DFT results

1. C6H2Cl2O4 (P21/c): rVV10 cell volume per atom 12.1 A^3/atom [lab value: volume = 12.31 Å³/atom (100 K, diffraction)]
2. V<sub>2</sub>Cu (P-3m1): PBEsol cell volume per atom 12.6 A^3/atom
3. TaNbMn<sub>2</sub>Ni<sub>4</sub> (P4/mmm): r2SCAN cell volume per atom 12.7 A^3/atom
4. GeSc<sub>2</sub>S<sub>2</sub>Te<sub>2</sub> (Imm2), -0.75% uniaxial strain along [010]: r²SCAN+rVV10 cell volume per atom 24.6 A^3/atom
5. GaAl3BAs5 (R3m), R3m order with 14% unlike pairs: r2SCAN cell volume per atom 21.1 A^3/atom
6. InAt (Fm-3m): PBEsol cell volume per atom 40.8 A^3/atom
7. LiRhSi<sub>2</sub> (P2<sub>1</sub>/m): PET-OMat-S (machine-learned potential) (remark: doubtful) cell volume per atom 14.3 A^3/atom
8. Ag<sub>2</sub>ZnSiTe<sub>4</sub> (I-4): vdW-DF-C09 cell volume per atom 29.2 A^3/atom